DFT results

According to DFT-LDA, NbMo in Cmmm (-3% biaxial strain in the (001) plane) (remark: doubtful: differences from other cells or methods may come from unequal k-meshes, smearings or other settings) has a lowest zone-center optical phonon frequency (negative if imaginary) of 177.7 cm-1.

At the SevenNet-l3i5 (machine-learned potential) level, HFeO2 in Pmn2_1 shows a total energy with respect to the Pnma structure of 16.89 meV per atom.

According to revPBE, a sheet of TiSnS2Se2 (+1.5% biaxial strain in its plane) (remark: doubtful: it includes the strain energy of another functional's geometry) has a strain energy of -2.278 meV per atom.

At the LDA+U level, anatase TiO2 in I41/amd (+0.8% biaxial strain in the (100) plane) shows an electron band mass of 0.63 m_0. When unstrained TiO2 (anatase, I41/amd) is measured, the electron mass is 1 m_e (approximate).

At the DFT (PBEsol) level, rhombohedral TiBaO3 shows a lowest zone-center optical phonon frequency (negative if imaginary) of 171.2 cm-1, an average high-frequency dielectric constant of 5.981, a direction-averaged n(0) of 2.446 and a birefringence (ne − no) of -0.099. In experiments on TiBaO3 (P4mm), the electronic permittivity is 5.4 and the refractive index is 2.365 (at 546 nm). In experiments on TiBaO3 (tetragonal, P4mm), the size of the birefringence is 0.073 (single crystal, 293 K, average of four crystals, optically negative).

At the MACE-MPA-0 (machine-learned potential) level, CoZn2Te3 in Imm2 shows a ΔHf of -0.24 eV per atom.

At the DFT (r2SCAN) level, ordered Ge0.25Si0.75O2 in C2 ([010] axis strained uniaxially by -1.6%) shows an electron band mass of 0.58 m_0.

According to vdW-DF2, CuAl in P-6m2 has an electronic DOS in a window of about ±0.2 eV centered on the Fermi energy of 0.274 states/eV per atom.

At the PET-MAD-S 1.6 (machine-learned potential) level, Si in Ia-3 (external pressure of 1.5 GPa) shows a lowest zone-center optical phonon frequency (negative if imaginary) of 171.2 cm-1.

At the DFT (PBE) level, Cr2CoB2 in Pnma shows a ΔHf of -0.12 eV per atom.

According to DFT (PBEsol), MnLaO3 in R-3 (remark: not the ground state) has a net magnetization of 0.20 Bohr magnetons per atom.

At the DFT (PBE) level, HfGeO4 in Cmmm (+1% biaxial strain in the (001) plane) shows an electron band mass of 0.35 m_0.

At the HSE06@PBE level, Li2O in Fm-3m shows a calculated smallest valence-to-conduction band gap at the same k-point of 7.206 eV.

According to DFT (r2SCAN), TaNb4CN4 in Amm2 (+2.25% shear strain between [010] and [100]) has an electronic DOS in a window of about ±0.2 eV centered on the Fermi energy of 0.310 states/eV per atom, a strain energy of 3.369 meV per atom and a shearing stress of 4.379 GPa.

According to PET-OMat-S (machine-learned potential), SiC11 in P-6m2 (remark: doubtful: it includes the strain energy of another functional's geometry) has a ΔHf of 0.51 eV per atom.

At the PBE+D3(BJ) level, ordered In0.4Al0.6As in C2 ((001) in-plane biaxial strain of +1%) shows an electron band mass of 0.05 m_0.

At the PET-MAD-S 1.6 (machine-learned potential) level, SnMo6S8 Chevrel phase ([0001] axis strained uniaxially by +1.6%) shows a V/N of 19.0 A^3/atom. As measured, unstrained SnMo6S8 (R-3) has a volume of 18.43 Å³/atom (diffraction).

According to PET-OMat-S+D3(BJ) (machine-learned potential), CdI2 in R-3m has a ΔHf of -0.87 eV per atom. Measurements on CdI2 (phase not stated) find a formation enthalpy of -48.8 kcal/mol (298 K).

According to GW (G0W0@PBE), Na2Se in P6_3/mmc (external pressure of 0.5 GPa) has a calculated smallest valence-to-conduction band gap at the same k-point of 2.363 eV.

At the rev-vdW-DF2 level, WMoTe4 in P-6m2 shows a c33 of 46.85 GPa and a c44 of 20.87 GPa.

At the PBEsol+D3(BJ) level, Se in P3_121 shows a V/N of 22.1 A^3/atom. As measured, it has a volume of 27.26 Å³/atom (diffraction).

At the PET-OMAD-S (machine-learned potential) level, In4N3As in Amm2 ((010) in-plane biaxial strain of +2%) shows a strain energy of 6.796 meV per atom and a mean in-plane stress σ∥ (positive = tensile) of 2.958 GPa.

At the PET-MAD-S 1.6 (machine-learned potential) level, SnLiSc in F-43m shows a longitudinal wave velocity of the polycrystalline aggregate of 4.440 km/s, a shear sound speed (polycrystalline) of 2.458 km/s and a Debye temperature (elastic) of 295.8 K.

According to PET-OMAD-S (machine-learned potential), PtPdCd2 in C2/m has a bulk modulus B of 138 GPa.